When P2TeS8 (C2/m) is calculated with HSE06+D3, the average volume per atom is 27.4 Å³ per atom. We ran PET-OMat-S (machine-learned potential) on Ca4Se3 (R-3m) and found that its average volume per atom is 29.4 Å³ per atom. We ran PBEsol on double perovskite Ba₂CdWO₆ (No. 225) and found that its average volume per atom is 14.5 Å³ per atom. We ran rev-vdW-DF2 on ordered InSe₀.₅S₀.₅ (No. 187) and found that its average volume per atom is 28.4 Å³ per atom. When W₂SO₅ (No. 99) is calculated with PBEsol (remark: doubtful: it relaxed to a cell whose proportions differ from the given one's by over 8%), the average volume per atom is 17.6 Å³ per atom. We ran r2SCAN on Zr₈W intermetallic (No. 139) (under biaxial strain of +1% in the (001) plane) and found that its average volume per atom is 22.4 Å³ per atom. We ran r2SCAN on TiTa3B4 (Pmm2) (-2.4% uniaxial strain along [001]) and found that its average volume per atom is 10.9 Å³ per atom. When USbS (No. 129) is calculated with PBEsol, the average volume per atom is 21.9 Å³ per atom. When Ti6O (P-31m) (+1% uniaxial strain along [0001]) is calculated with r2SCAN, the average volume per atom is 15.3 Å³ per atom. When unstrained Ti6O (P-31m) is measured, the volume is 15.43 Å³/atom (diffraction). When C₆H₉N₃S₂ (No. 4) (under an applied pressure of 1 GPa) is calculated with PET-MAD-S 1.6+D3(BJ) (machine-learned potential), the average volume per atom is 10.5 Å³ per atom. When TbMnSb2 (P4/nmm) is calculated with PET-OMat-S (machine-learned potential), the average volume per atom is 24.0 Å³ per atom. When C₁₂H₁₀Cl₂ZnN₂O₄ (No. 2) is calculated with r2SCAN+D3(BJ), the average volume per atom is 10.3 Å³ per atom. We ran PBEsol on the rubidium magnesium manganese fluoride Rb₂MgMnF₆ (No. 123) (remark: not the ground state) and found that its average volume per atom is 14.2 Å³ per atom. When CO₂ (No. 225) is calculated with rev-vdW-DF2, the average volume per atom is 7.5 Å³ per atom. When CO2 (Pa-3) is measured, the volume is 14.82 Å³/atom (150 K, diffraction). We ran r2SCAN on Zr₂SiC (No. 194) and found that its average volume per atom is 16.2 Å³ per atom. We ran r2SCAN+D3(BJ) on C₄H₆S (No. 15) (remark: doubtful: two programs disagree under rVV10) and found that its average volume per atom is 10.3 Å³ per atom. When the cesium rhodium nickel sulfide Cs₂Rh₂NiS₄ (No. 63) is calculated with PET-OMat-S (machine-learned potential), the average volume per atom is 26.1 Å³ per atom. We ran r2SCAN on Ba2Au3Al4As (P-4m2) and found that its average volume per atom is 22.7 Å³ per atom. When C₆H₁₀S₂ (No. 14) (under biaxial strain of -1.5% in the (001) plane) is calculated with rVV10, the average volume per atom is 10.3 Å³ per atom. We ran PET-OMat-S (machine-learned potential) on the cobalt nickel germanide CoNi₂Ge (No. 123) and found that its average volume per atom is 11.3 Å³ per atom. We ran PBEsol on rhombohedral Ba₂BiTaO₆ and found that its average volume per atom is 15.5 Å³ per atom. We ran PBEsol on AgZrNO (No. 123) (under an applied pressure of 5 GPa) and found that its average volume per atom is 11.8 Å³ per atom. When Sn2ZrS4Se2 (C2/m) is calculated with r2SCAN+D3(BJ), the average volume per atom is 24.3 Å³ per atom. We ran HSEsol on SrAg₂Pb₂ intermetallic (No. 129) and found that its average volume per atom is 26.8 Å³ per atom. When Zr₂Ti₂CN₃ (No. 160) (+1.2% [0001] uniaxial strain) is calculated with r2SCAN, the average volume per atom is 11.1 Å³ per atom. When Pt (No. 166) (under biaxial strain of -1% in the (0001) plane) is calculated with MEAM (force field), the average volume per atom is 14.9 Å³ per atom. As measured, unstrained Pt (Fm-3m) has a volume of 15.09 Å³/atom (diffraction). We ran PET-MAD-S 1.6 (machine-learned potential) on ordered Pb₃Cd₂Se₂Te₀.₅S₂.₅ (No. 6) and found that its average volume per atom is 26.0 Å³ per atom. We ran r2SCAN0 on ordered In₀.₅Al₀.₅Sb₀.₅As₀.₅ (No. 156) and found that its average volume per atom is 28.3 Å³ per atom. We ran PBEsol on the barium lutetium sulfide Ba₂Lu₂S₅ (No. 46) and found that its average volume per atom is 28.4 Å³ per atom. When CoNi2Cd (P4/mmm) is calculated with MS-B86bl, the average volume per atom is 12.8 Å³ per atom. When the vanadium chromium gallium carbide VCrGaC (No. 156) (ordering with P3m1 symmetry, 33% of pairs unlike) is calculated with MACE-MPA-0 (machine-learned potential), the average volume per atom is 11.7 Å³ per atom. When C₂H₆Cl₅TaTe (No. 36) is calculated with MACE-MPA-0+D3(BJ) (machine-learned potential), the average volume per atom is 18.1 Å³ per atom. As measured, C2H6Cl5TaTe (Cmc21) has a volume of 17.25 Å³/atom (100 K, diffraction).